{"compound": "wurtzite cadmium selenide", "system": "-1.5% uniaxial deformation along [112̄0]", "method": "MACE-MPA-0 (machine-learned potential)", "volume [Å³ per atom]": 30.1, "lab value": "unstrained CdSe (P63mc): volume = 28.05 Å³/atom (diffraction)"}
{"compound": "ZrTaIr₆", "space_group": "P4/mmm, No. 123", "method": "r2SCAN", "phonon-limited resistivity at 300 K [μΩ cm]": 9.5}
{"compound": "NiCo₂Ga₃", "space_group": "P4/mmm, No. 123", "method": "PET-OMat-S (machine-learned potential)", "remark": "without LO-TO splitting", "highest zone-center phonon [cm⁻¹]": 234}
{"compound": "BePbN₂", "space_group": "I4̄2d, No. 122", "system": "at the lattice parameters of BeGeN₂", "method": "HSE06", "calculated band gap [eV]": 1.62}
{"compound": "B11 TiAu", "method": "rev-vdW-DF2", "volume [Å³ per atom]": 16.8, "lab value": "TiAu (Pm-3m): volume = 17.23 Å³/atom (diffraction)"}
{"compound": "VNiGa", "space_group": "I4mm, No. 107", "system": "at the lattice parameters of VRuGa", "method": "HSE06", "calculated band gap [eV]": 0.00}
{"compound": "Pt₂CoNi", "space_group": "C2/m, No. 12", "method": "MS0", "remark": "doubtful: it includes the strain energy of another functional's geometry", "formation energy [eV per atom]": -0.26}
{"compound": "Li₂SrPbP₂", "space_group": "P3̄m1, No. 164", "method": "HSE06", "calculated smallest direct gap [eV]": 1.368, "median energy of the optical transitions [eV]": 3.200}
{"compound": "CaHg3F8", "space_group": "Pm-3m", "method": "LDA", "remark": "doubtful", "hole mass (harmonic mean over directions) [m_e]": 2.329}
{"compound": "ordered Sn₀.₁₂₅Si₀.₈₇₅", "space_group": "R3, No. 146", "system": "biaxially strained by +1.5% in the (0001) plane", "method": "MS2", "energy relative to the unstrained cell [meV/atom]": 4.639, "mean in-plane stress, positive in tension [GPa]": 2.548}
{"compound": "ordered Sr₀.₅Ca₀.₅I₁.₅Br₀.₅", "space_group": "C2/m, No. 12", "method": "rVV10", "bulk modulus [GPa]": 15}
{"compound": "WAl₅", "space_group": "P6₃22, No. 182", "method": "LDA", "remark": "doubtful: it includes the strain energy of another functional's geometry", "formation energy [eV per atom]": -0.17}
{"compound": "YRhInAl₄", "space_group": "P4/mmm, No. 123", "method": "HSE06", "density of states within about 0.2 eV of the Fermi level [states/eV per atom]": 0.223}
{"compound": "KYIn₂I₅Cl", "space_group": "P1, No. 1", "method": "HISS", "remark": "without LO-TO splitting", "highest zone-center phonon [cm⁻¹]": 254}
{"compound": "CuPdZnGa", "space_group": "F-43m", "method": "HSE06", "remark": "doubtful: it includes the strain energy of another functional's geometry", "formation energy [eV per atom]": -0.44}
{"compound": "In3AlP2N2", "space_group": "Pmm2", "method": "r2SCAN", "formation energy [eV per atom]": -0.27}
{"compound": "post-perovskite magnesium metagermanate", "system": "biaxially strained by +2% in the (010) plane", "method": "r2SCAN", "energy relative to the unstrained cell [meV/atom]": 10.61, "mean in-plane stress, positive in tension [GPa]": 8.989}
{"compound": "Cu3Ge", "space_group": "I4/mmm", "method": "OFR2", "calculated band gap [eV]": 0.00}
{"compound": "La₂Mn₃CoGe₄", "space_group": "C222, No. 21", "method": "PBEsol", "energy of mixing from LaMn2Ge2 and LaCo2Ge2 in the I4/mmm structure [meV/atom]": 13.70, "Poisson's ratio (Hill average)": 0.286, "longitudinal speed of sound in a polycrystal [km/s]": 4.988, "transverse speed of sound in a polycrystal [km/s]": 2.729, "elastic Debye temperature [K]": 350.7}
{"compound": "WMoRuCu", "space_group": "Pmm2, No. 25", "method": "PBEsol", "remark": "without LO-TO splitting", "highest zone-center phonon [cm⁻¹]": 250}
{"compound": "Pt₅Au", "space_group": "P4/mmm, No. 123", "system": "under biaxial strain of +2.4% in the (001) plane, other dimensions fixed", "method": "PBEsol", "lowest optical phonon at the zone centre (negative if imaginary) [cm⁻¹]": 41.65}
{"compound": "ZnS", "space_group": "R3m", "system": "+4.5% biaxial strain in the (0001) plane, other dimensions held", "method": "HSE06", "lowest optical phonon at the zone centre (negative if imaginary) [cm⁻¹]": 59.42}
{"compound": "Fe₃Sn₂Pb", "space_group": "P6̄m2, No. 187", "method": "HSE06", "volume [Å³ per atom]": 20.1}
{"compound": "Mg₃Zn₃GeO₈", "space_group": "C2/m, No. 12", "method": "r2SCAN", "formation energy [eV per atom]": -2.19}
{"compound": "Cs₂SrMg₂S₄", "space_group": "C2/m, No. 12", "system": "biaxially strained by +0.8% in the (001) plane", "method": "HSE06", "calculated band gap [eV]": 3.67}
{"compound": "lead diselenide", "space_group": "I4/mcm, No. 140", "method": "r2SCAN", "remark": "doubtful: the gap is so narrow that the bands may be crossed or inverted", "calculated smallest direct gap [eV]": 0.493}
{"compound": "MnCoNiTl", "space_group": "F-43m", "method": "PET-OMat-S (machine-learned potential)", "remark": "without LO-TO splitting", "highest zone-center phonon [cm⁻¹]": 211}
{"compound": "MgYScPt2", "space_group": "I-4m2", "system": "+1.5% biaxial strain in the (001) plane, other dimensions held", "method": "PET-OMat-S (machine-learned potential)", "lowest optical phonon at the zone centre (negative if imaginary) [cm⁻¹]": 49.45}
{"compound": "KBa2O6I", "space_group": "Fm-3m", "method": "r2SCAN", "calculated smallest direct gap [eV]": 3.860}
{"compound": "NaGaI₄", "space_group": "I4̄, No. 82", "method": "PBEsol", "hole mass (harmonic mean over directions) [m_e]": 1.060, "shear modulus (Hill average) [GPa]": 0.69, "Young's modulus (Hill average) [GPa]": 1.99, "elastic constant C11 [GPa]": 5.85, "elastic constant C12 [GPa]": 5.01}
{"compound": "Zr₂AgAl", "space_group": "P4/mmm, No. 123", "system": "[110] axis strained by +1.5%, remaining dimensions unchanged", "method": "r2SCAN+SOC", "remark": "doubtful: the average over energy may be far from the value at the Fermi level itself, and can even change the other way", "density of states within about 0.2 eV of the Fermi level [states/eV per atom]": 0.812}
{"compound": "KSrAs", "space_group": "F4̄3m, No. 216", "method": "HSE06", "calculated smallest direct gap [eV]": 2.112, "hole mass (harmonic mean over directions) [m_e]": 1.268}